Calculated properties

- hexagonal Ti2Sn (space group P63/mmc): HSE06 volume 18 Å³/atom; vs measured: volume 17.81 Å³/atom (diffraction)
- hexagonal delafossite ScCuO2, +0.75% uniaxial strain along [0001]: HSE06 volume 13 Å³/atom; vs measured: unstrained ScCuO2 (P63/mmc): volume 12.77 Å³/atom (50 K, diffraction)
- monoclinic LiTi2PbO6 (space group C2/c): r2SCAN volume 14 Å³/atom
- hexagonal V2GaB (space group P63/mmc): r²SCAN+SOC volume 12 Å³/atom
- rhombohedral Pb4Sn3Se2Te5 (space group R3m), -2.25% biaxial strain in the (0001) plane: r2SCAN volume 32 Å³/atom
- orthorhombic Ag2InF5 (space group Cmcm), +0.5% biaxial strain in the (010) plane: SevenNet-0+D3(BJ) (machine-learned potential) volume 18 Å³/atom
- rhombohedral zinc oxide (space group R3m), -1% biaxial strain in the (10-10) plane: HSE06 volume 12 Å³/atom; vs measured: unstrained ZnO (P63mc): volume 11.90 Å³/atom (293 K, diffraction)
- orthorhombic Mn4Fe5Si3 (space group Imm2): HSE06 volume 13 Å³/atom
- triclinic Ba8Sn3GeP8 (space group P1): PET-OMat-S (machine-learned potential) volume 32 Å³/atom
- hexagonal Ba2In (space group P-62m): r2SCAN volume 46 Å³/atom
- orthorhombic BaMg3O4 (space group Cmmm): vdW-DF2 volume 14 Å³/atom
- orthorhombic MgZn3Se2Te2 (space group Pmm2): optB88-vdW volume 28 Å³/atom
- tetragonal Y2TaNbSn2 (space group P-4m2): PBEsol volume 23 Å³/atom
- orthorhombic Ni6AgAl2 (space group Fmmm): PET-OMat-S (machine-learned potential) volume 12 Å³/atom
- rhombohedral CdSiF6 (space group R-3): PET-MAD-S 1.6 (machine-learned potential) volume 12 Å³/atom
- tetragonal TiCo8 (space group I4/mmm), -2.4% uniaxial strain along [001]: MEAM (force field) volume 11 Å³/atom